[GGA-PBEsol] Ga7N2P4As (#160): mean atomic volume = 17.9 Å^3/atom
[GGA-PBEsol] Zr3Sc (#25): mean atomic volume = 22.6 Å^3/atom
[PET-OMat-S (machine-learned potential)] Ag5Cr (#65): mean atomic volume = 17.6 Å^3/atom
[GGA-PBEsol] Au2In2SnSb (R3m): mean atomic volume = 24.3 Å^3/atom
[vdW-DF3-opt2] SiP (#160): mean atomic volume = 20.3 Å^3/atom [measured: SiP (Cmc21): volume 20.64 Å³/atom (293 K, diffraction)]
[optPBE-vdW] B2NAs (#115), -0.8% [001] uniaxial strain: mean atomic volume = 9.8 Å^3/atom
[r²SCAN] ZnMgNi3W (#139): mean atomic volume = 12.6 Å^3/atom
[rVV10] ZnBr2 (#164): mean atomic volume = 25.7 Å^3/atom [measured: ZnBr2 (I41/acd): volume 29.42 Å³/atom (diffraction)]
[r²SCAN] RbBrF6 (R-3m): mean atomic volume = 16.5 Å^3/atom
[GGA-PBEsol] Al2InP2Sb (#119): mean atomic volume = 24.8 Å^3/atom
[r2SCAN+rVV10] Al4Co6NbTa (#139): mean atomic volume = 12.0 Å^3/atom
[HSE] BiLaBa2O6 (#12): mean atomic volume = 16.9 Å^3/atom
[r2SCAN+D3(BJ)-ATM] alpha-cristobalite GeO2, +2.25% [100] uniaxial strain: mean atomic volume = 14.5 Å^3/atom [measured: unstrained GeO2 (P42/mnm): volume 9.26 Å³/atom (diffraction)]
[r2SCAN+D3(BJ)-ATM] Ag2Ba2SeTeF2 (#99), biaxially strained by +3% in the (100) plane: mean atomic volume = 24.3 Å^3/atom
[r²SCAN] AgNi2Cu3 (P6/mmm): mean atomic volume = 12.9 Å^3/atom
[HSE] LaAg2As2 (#164): mean atomic volume = 23.4 Å^3/atom